Computed values

With WC, we obtain for a hcp nickel(0001) slab [P63/mmc] (4.0 Å slab) a DOS near E_F (about ±0.2 eV) of 1.857 states/eV per atom, a spin polarization near the Fermi level of -80.79 % and a largest on-site spin moment of 0.734 μB.
With PBE+D3, we obtain for Hg incorporated on the Cu sublattice in ordered CuAl0.5Ga0.5O2 [P-3m1] (substitution level 1/8) (remark: doubtful: it includes the strain energy of another functional's geometry) an energy of substitution of 1.62 eV.
With DFT (PBEsol), we obtain for a Cs2HfS3(010) slab [P21/m] (3.9 Å slab) a computed E_gap of 2.43 eV.
Calculations on an alumina(0001) slab [P3121] (8.3 Å slab) with HSE06@PBE yield a CBM depth below vacuum of 3.07 eV. Experiment gives Al2O3 (phase not stated) an electron affinity of 1.92 eV.
Calculations on Fe5Ni3B4 [Pm] with DFT (LDA) yield a DOS near E_F (about ±0.4 eV) of 0.895 states/eV per atom, a spin polarization near the Fermi level of -29.53 % and a largest on-site spin moment of 1.811 μB.
Calculations on LiTiO2 [P4/mmm] with DFT (PBE) yield an atomic volume of 8.8 Å3/atom.
With DFT (PBEsol), we obtain for the (100) surface of TiGeO4 [Cmmm] (9.6 Å film) a γ_surf of 0.77 J/m2.
With HSE06@PBE, we obtain for a Ga3PAs2(100) slab [Imm2] (3.9 Å slab) an IP of 5.74 eV.
With HSE06@PBE, we obtain for a 2H-LiNbS2(11-20) slab (8.4 Å slab) an IP of 4.17 eV.
With PBE+D3, we obtain for AgGaBr4 [C2/m] a m_e* of 0.35 m_0.
With DFT (PBE), we obtain for a cubic strontium chloride(110) slab (17.1 Å slab) a computed direct band gap of 4.652 eV. Experimentally, bulk SrCl2 (Fm-3m) has a band gap of 7.5 eV.
With DFT (PBE), we obtain for orthorhombic palladium diselenide a cell length a of 6.226 Å, a cell length b of 6.289 Å, a cell parameter along the c axis of 6.290 Å, a volumetric mass density of 7.130 g/cm3, a mean nearest-neighbour distance of 2.494 Å and a shortest nearest-neighbor distance of 2.437 Å. In experiments on it, a = 5.77, b = 5.91, c = 7.73 Å (orthorhombic puckered pentagonal layered, single crystal, 300 K, Pbca setting, single-crystal X-ray diffraction, on the paper's own axes) and the density is 6.77 g/cm³ (distorted pyrite-type orthorhombic).
Calculations on K5AuP2 [P63/mmc] with PET-OMAD-S (machine-learned potential) yield an atomic volume of 31.6 Å3/atom. In experiments on it, the volume is 32.18 Å³/atom (diffraction).
Calculations on a pyrite platinum diphosphide(001) slab (8.6 Å slab) with DFT (PBEsol) yield a mean nearest-neighbour distance of 2.240 Å, a film thickness t from the outermost nuclear positions of 6.768 Å and a shortest nearest-neighbor distance of 2.187 Å.
Calculations on a potassium tetrafluoroaluminate(100) slab [I-4m2] (18.3 Å slab) with HSE06@PBE yield a CBM depth below vacuum of 2.45 eV.
With DFT (PBEsol), we obtain for neutral Al on the Ti site (6-fold site) in TiNb2AlC2 [P3m1] (48-site supercell) a DOS near E_F (about ±0.4 eV) of 0.348 states/eV per atom.
Calculations on ordered In0.5Ga0.5P [P3m1] with RPBE (remark: doubtful: it includes the strain energy of another functional's geometry) yield a ΔH_f of -0.28 eV/atom.
Calculations on Zn substituting for Au in PdAu [R-3m] (1 in 16) with DFT (LDA) yield an energy of substitution of -1.10 eV.
Calculations on P substituting for Se (site 4 of 5) in Zr2Sn2S3Se5 [P1] (1 in 10) with PBE+D3(BJ) yield an energy of substitution of 1.76 eV.
Calculations on a cubic silicon diphosphide(001) slab (5.7 Å slab) with DFT (PBEsol) yield a γ_surf of 0.66 J/m2.
Calculations on a neutral Mg-on-Ga antisite in MgScGaO4 [R3m] (28-atom cell) with DFT (PBE) yield a net μ_spin per cell of 1 μB and a largest on-site spin moment of 0.225 μB.
With DFT (PBEsol), we obtain for an AuCu(11-20) slab [P-6m2] (8.6 Å slab) (remark: doubtful: it includes the strain energy of another functional's geometry) a γ_surf of 1.24 J/m2.
With DFT (PBE), we obtain for a CoNi4Al5(110) slab [P4/m] (4.6 Å slab) an E_vac − E_F of 4.36 eV.
With PET-OMat-S (machine-learned potential), we obtain for neutral interstitial Zn in ordered Mg0.5CdZn0.5SO [Amm2] (32-atom cell, μ_i = μ_i(pure element)) a defect formation enthalpy ΔH_f of 1.82 eV.
With PBEsol0, we obtain for an ordered Si0.5Ge0.5(11-20) slab [P3m1] (4.0 Å film with H-terminated surfaces) a computed direct band gap of 3.458 eV.
Calculations on the (0001) surface of hcp Fe [P63/mmc] (9.6 Å film) with DFT (PBEsol) (remark: doubtful) yield a mean nearest-neighbour distance of 2.336 Å, a film thickness t from the outermost nuclear positions of 7.579 Å and a shortest nearest-neighbor distance of 2.322 Å.
With DFT (LDA), we obtain for Zn incorporated on the In sublattice (next to 3 As and 1 Sb) in In2GaAsSb2 [P3m1] (substitution level 1/8) a computed E_LUMO − E_HOMO of 0.000 eV.
With DFT (PBEsol), we obtain for neutral Sb on the Na site (site 2 of 2) in Na6HgSb [P-6m2] (24-atom cell, μ_i = μ_i(pure element)) a defect formation enthalpy ΔH_f of -0.62 eV.
Calculations on the (11-20) surface of ZrTiN2 [R-3m] (4.7 Å film) with DFT (r2SCAN) (remark: doubtful) yield a DOS near E_F (about ±0.2 eV) of 0.523 states/eV per atom.
Calculations on a neutral N vacancy in titanium nitride [I4/mmm] (biaxial ε_∥ = -4.5% on (001), 32 atoms/cell) with DFT (LDA) yield an average outward breathing displacement of the defect's nearest neighbours of 0.048 Å and a max. displacement of host atoms of 0.099 Å.
With DFT (PBE), we obtain for an orthorhombic copper(II) sulfide(001) slab [Cmcm] (21.9 Å slab) a mean nearest-neighbour distance of 2.210 Å, a film thickness t from the outermost nuclear positions of 19.09 Å and a shortest nearest-neighbor distance of 2.113 Å.
With DFT (r2SCAN), we obtain for InGa4AlN6 [P3] a volumetric mass density of 5.892 g/cm3, a mean nearest-neighbour distance of 1.938 Å, a cell length a of 5.601 Å, a cell parameter along the c axis of 5.236 Å, a mean separation ⟨d⟩ between gallium and its 4 closest neighbors of 1.961 Å and a mean separation ⟨d⟩ between indium and its 4 closest neighbors of 2.149 Å.